Computed values

[r2SCAN] Ag4GaTa3O12 (space group No. 148), (02-21) face: surface formation energy = 0.9 J/m2
[r2SCAN] SrLaAlO4 (space group No. 12): G-modulus = 92 GPa, elastic modulus (E) = 230 GPa
[r2SCAN+U] HgMnTeO6 (space group No. 150): bulk modulus = 153 GPa
[r2SCAN] CoSi4 (space group No. 164): formation energy = -0.1 eV per atom
[r2SCAN] NaNb2O4 (space group No. 59): net magnetic moment μ = 0.0 μ_B/atom
[r2SCAN] Dy15H4O15F11 (space group Cm): formation energy = -3.8 eV per atom
[HSE06] K2Mg2AsP (space group No. 51): theoretical smallest direct gap = 2.22 eV, theoretical electronic band gap Eg with SOC included = 2.13 eV, density = 2.48 g/cm3, energy relative to the most stable decomposition products = 1 meV per atom
[r2SCAN+rVV10] Cu7Sn6Bi3 (space group No. 166): theoretical band gap Eg = 0.0 eV
[r2SCAN+rVV10] GeSi4C5 (space group P63mc): theoretical smallest direct gap = 4.32 eV
[r2SCAN+rVV10] YAlI6 (space group No. 2): G-modulus = 8 GPa, elastic modulus (E) = 19 GPa
[r2SCAN] InAl4N5 (space group No. 4): theoretical band gap Eg = 3.4 eV [observed: Al0.8In0.2N (alloy, P63mc): band gap 4.24 eV (film, along c, 300 K, spectroscopic ellipsometry)]
[HSE06, as a correction to r2SCAN+rVV10] Ti2Tc2O11 (space group No. 166), (0001) face: ionization energy (HSE06) = 8.64 eV, E_vac − E_CBM (HSE06, most stable face) = 5.42 eV
[r2SCAN] K2Ba5Nb8O26 (space group No. 71): equilibrium crystal shape (ECS) elongation = 1.03, flatness of the Wulff polyhedron = 3.09, largest {hkl} Wulff area fraction = 62 %, area-averaged γ of the equilibrium crystal shape (ECS) = 0.53 J/m2, E_f of a 5 nm nanoparticle = -2.968 eV per atom, equilibrium morphology sphericity = 0.73
[HSE06] HfTiSe3S (space group Pm): net magnetic moment μ = 0.0 μ_B/atom
[r2SCAN+rVV10] PdSb18Te9 (space group No. 10): density = 6.54 g/cm3, energy relative to the most stable decomposition products = 51 meV per atom, cohesive energy per atom = 2.82 eV per atom, electronic DOS g(EF) = 0.06 per eV per atom
[r2SCAN] Y3Cu2Al9 (space group Immm): formation energy = -0.5 eV per atom
[revTPSS] Y2Ir2Zn (space group Immm): net magnetic moment μ = 0.0 μ_B/atom
[r2SCAN+rVV10] Ni2As2O7 (space group No. 147): density = 5.48 g/cm3, energy relative to the most stable decomposition products = 158 meV per atom, cohesive energy per atom = 4.48 eV per atom
[r2SCAN] Li6CuAl2 (space group R-3m), (12-32) surface: surface formation energy = 0.8 J/m2
[r2SCAN] Mg2Ta2Mo3N8 (space group No. 63): G-modulus = 200 GPa, elastic modulus (E) = 484 GPa
[r2SCAN] ZnSnP2 (space group No. 8): bulk modulus = 73 GPa [observed: ZnSnP2 (chalcopyrite, I-42d): bulk modulus 69.4 GPa (298 K)]
[a fit to the RPA's screening (on r2SCAN's bands)] ZnSc3Ga5TiO15 (space group No. 12): screening parameter μ = 1.40 Å⁻¹
[HSE06] Ga4Al2O9 (space group C2/m): net magnetic moment μ = 0.0 μ_B/atom
[HSE06+D3] B3AsP2 (space group Cc): formation energy = -0.4 eV per atom
[r2SCAN] Rb3Bi7O9Te3 (space group No. 173): theoretical smallest direct gap = 1.70 eV
[r2SCAN+U+rVV10] La3MoO6 (space group R-3): bulk modulus = 121 GPa
[r2SCAN] YNiSn3 (space group I4/mmm): net magnetic moment μ = 0.0 μ_B/atom
[r2SCAN] Li3CuGa4Si8O24 (space group C2), (111) surface (remark: perhaps lowered by a distortion): surface formation energy = 1.5 J/m2
[r2SCAN] IrSi2 (space group Fm-3m): formation energy = -0.5 eV per atom
[r2SCAN] Mg3SiO (space group C2/c): electronic contribution to the dielectric constant from r2SCAN = 7.99
[r2SCAN+U+rVV10] CuGeO3 (space group No. 12): theoretical band gap Eg = 2.4 eV [observed: CuGeO3 (orthorhombic chain germanate, Pmma): band gap 3.5 eV (optical absorption)]
[r2SCAN] Sc12Co4IrSn (space group No. 71) (remark: the magnetic order is undecided): net magnetic moment μ = 0.0 μ_B/atom